Simulation summary

## Ni3GeTe2, freestanding sheet
PET-OMat-S (machine-learned potential) results
remark: doubtful: it includes the strain energy of another functional's geometry
formation energy per atom: -0.3 eV per atom

## WSTe, sheet, two layers, parallel, S over W
rev-vdW-DF2 results
remark: doubtful
VBM depth below vacuum: 3.4 eV

## ZrNiAuAl (space group No. 164)
GGA-PBEsol results
density of states N(E) averaged over approximately EF ± 0.4 eV: 0.491 states/eV per atom

## 2H delafossite AgAlO2
TPSSh results
calculated E_gap: 2.4 eV
observed: AgAlO2 (Pna21): band gap 2.95 eV (powder)

## Zr4RhFe (space group No. 97)
LAK results
density of states N(E) averaged over approximately EF ± 0.4 eV: 0.922 states/eV per atom

## TaNbWAl (space group No. 99), periodic 1/1 multilayer
r2SCAN meta-GGA results
density: 11.94 g/cc
average nearest-neighbor distance: 2.795 angstrom
lattice parameter a: 3.335 angstrom
lattice parameter c: 6.058 angstrom
mean interatomic distance between tantalum and its 14 nearest neighbouring atoms: 2.987 angstrom
mean interatomic distance between niobium and its 14 nearest neighbouring atoms: 2.988 angstrom

## CdZn2SeTe2 (space group C222)
Stillinger-Weber (force field) results
remark: doubtful: it relaxed to a cell whose proportions differ from the given one's by over 8%
B0: 65 GPa

## TaCoNiSi3 (space group No. 160)
r2SCAN meta-GGA results
formation energy per atom: -0.4 eV per atom

## Sr2Ag2AsBi (space group P3m1)
DFT-LDA results
density of states N(E) averaged over approximately EF ± 0.4 eV: 0.124 states/eV per atom

## ordered SrAgBiSe1.5S1.5 (space group No. 2), periodic 2/2 multilayer
r2SCAN meta-GGA results
cell volume per atom: 26 Å³ per atom

## ordered Ba0.5Ca0.5Pt2BiSb (space group No. 6), periodic 1/1 multilayer
r2SCAN meta-GGA results
density: 10.95 g/cc
average nearest-neighbor distance: 2.783 angstrom
lattice parameter a: 4.909 angstrom
lattice parameter b: 4.720 angstrom
lattice parameter c: 10.63 angstrom
conventional-cell β: 94.62 deg

## LaYPt4Ga4 (space group No. 99), periodic 1/1 multilayer
GGA-PBEsol results
formation energy per atom: -1.0 eV per atom

## SrAgBi (space group No. 186)
r2SCAN meta-GGA results
B0: 36 GPa

## AgCuCdSnSe2S2 (space group No. 5), periodic 1/1 multilayer
MACE-MPA-0 (machine-learned potential) results
formation energy per atom: -0.4 eV per atom

## 1T-NbS2 (space group P-3m1)
DFT-LDA results
formation energy per atom: -1.3 eV per atom
observed: NbS2 (phase not stated): formation enthalpy -356 kJ/mol (298.15 K)

## Mo4Fe (space group No. 87)
GGA-PBEsol results
density of states N(E) averaged over approximately EF ± 0.4 eV: 0.857 states/eV per atom
near-EF spin polarization: 16.37 %
largest on-site spin moment: 2.102 Bohr magnetons

## Ba2BiSbO6 (space group Cm), 2 + 2 superlattice
r2SCAN meta-GGA results
directionally averaged hole effective mass (harmonic mean): 1.010 m₀

## ordered Fe3Al0.5Ga0.5 (space group No. 59), periodic 2/2 multilayer
PET-OMat-S (machine-learned potential) results
formation energy per atom: -0.1 eV per atom

## Mn2Co4AlGe (space group No. 123), periodic 1/1 multilayer
PBEsol+SOC results
density of states N(E) averaged over approximately EF ± 0.4 eV: 0.485 states/eV per atom
largest on-site spin moment: 2.803 Bohr magnetons
maximum absolute m_orb over all atomic sites: 0.021 Bohr magnetons

## Ti2Ta2C3 (space group C2/m)
r2SCAN meta-GGA results
formation energy per atom: -0.9 eV per atom

## Ga2RuIr (space group No. 225)
TPSS results
density of states N(E) averaged over approximately EF ± 0.4 eV: 0.374 states/eV per atom

## α-Ti
r²SCAN+rVV10 results
cell volume per atom: 17 Å³ per atom
observed: volume 17.64 Å³/atom (diffraction)

## HfCrCu6 (space group No. 123), periodic 1/1 multilayer
DFT-LDA results
net magnetic moment μ: 0.6 Bohr magnetons per atom

## RuPt4Au (space group No. 38)
HISS results
density of states N(E) averaged over approximately EF ± 0.4 eV: 0.882 states/eV per atom